Computed values

GGA-PBE predicts that Ni2Ag3Cu2Ga [Pmmm] (at 3 GPa) has a first-shell Cu bond distance (max.) of 2.767 angstrom and a change in cell volume of -2.268 %.
PET-MAD-S 1.6 (machine-learned potential) gives PbSr3F8 [C2/m] a mean atomic volume of 16.5 A^3/atom.
WC gives GeSiO4 [I41/amd] a mean atomic volume of 9.5 A^3/atom.
optB88-vdW predicts that Sr2HfSnO6 [Fm-3m] (P = 6 GPa) has an electron effective mass m* of 0.36 m_e.
rigid-ion Morse (force field) predicts that Zn2ZrGeO6 [R3] has a mean atomic volume of 10.5 A^3/atom.
LDA predicts that KNaFe4As4 [Cmmm] (no spin) (remark: doubtful: it includes the strain energy of another functional's geometry) has an E − EFM (reference started ferromagnetic) of -0.55 meV per Fe atom.
r²SCAN predicts that NiCr2S4 [Fd-3m] (remark: doubtful) has a net magnetic moment μ of 0.59 μB/atom.
PBE+D3(BJ) predicts that an atomically thin sheet of BiInS3 (same cell size and shape as BiInSe3) (remark: doubtful) has a VBM depth below vacuum of 6.36 eV.
GGA-PBE predicts that a sheet of ZrSnS2Se2 (+2% uniaxial strain along a shortest lattice vector, other dimensions held) has a calculated E_gap of 0.00 eV.
HSEsol gives Ga2YBN4 [Cm] a calculated E_gap of 2.31 eV.
rSCAN gives AlCu [R-3m] (under uniaxial strain of -1.2% in the [0001] direction) a mean density of states in a window of roughly ±0.2 eV centred on EF of 0.297 states/eV per atom and an average Fermi velocity of 9.910 10⁵ m/s.
LDA predicts that ScIn2P2As [P-6m2] has a mean density of states in a window of roughly ±0.2 eV centred on EF of 0.140 states/eV per atom.
r²SCAN gives pyrite-type RuS2 [Pa-3] (P = 3 GPa) a frequency of the lowest Γ-point optical mode (negative values denote imaginary frequencies) of 180.0 cm-1.
RPBE gives HgMnS2 [Cm] an electron effective mass m* of 0.18 m_e.
LDA gives In3GaSe3S [P3m1] (P = 1 GPa) a mean atomic volume of 25.6 A^3/atom.
TPSS gives Mn6Co2CN [P4/mmm] (same cell size and shape as Mn6Hg2CN) a mean density of states in a window of roughly ±0.2 eV centred on EF of 0.761 states/eV per atom, a spin polarisation of the electronic states near the Fermi level of -8.82 % and a maximum site-projected spin moment of 3.319 Bohr magnetons.
GGA-PBEsol predicts that Fe2Co3PtNi2 [Pmmm] has a lattice parameter along the a axis of 3.554 angstrom, a unit-cell edge length b of 3.568 angstrom, a c of 7.090 angstrom, a mass density of 11.10 g cm⁻³ and an average nearest-neighbour interatomic distance of 2.466 angstrom.
r²SCANh predicts that ilmenite-type ZnSnO3 has a calculated E_gap of 2.81 eV. As measured, ZnSnO3 (R-3) has an optical gap of 3.7 eV (at an unstated temperature, by optical absorption).
GGA-PBE gives HfNbCSi [R3m] a mean atomic volume of 15.0 A^3/atom.
WC predicts that PbZrO3 [P4mm] (same cell size and shape as PbTiO3) (remark: without LO-TO splitting) has an ω_max(Γ) of 774 cm-1.
GGA-PBEsol predicts that Hf4CN3 [Pm-3m] (at 7.5 GPa) has a mean atomic volume of 11.3 A^3/atom.
SevenNet-l3i5 (machine-learned potential) gives ZrRh3B2 [P6/mmm] a G_VRH of 66.69 GPa, a Young's modulus (Voigt–Reuss–Hill average) of 182.5 GPa, an elastic stiffness constant C11 of 320.2 GPa, an elastic stiffness constant C12 of 171.6 GPa, an elastic stiffness constant C13 of 208.7 GPa and an elastic stiffness constant C33 of 262.6 GPa.
GGA-PBEsol gives Ta3CN2 [Amm2] (+2.4% uniaxial strain along [100], other dimensions held) an average nearest-neighbour interatomic distance of 2.095 angstrom, a minimum first-shell coordination distance d_min of Ta of 2.037 angstrom and a first-shell Ta bond distance (max.) of 2.197 angstrom.
GGA-PBEsol gives Ti4Al2CN [P-3m1] (P = 5 GPa) a mean atomic volume of 12.9 A^3/atom.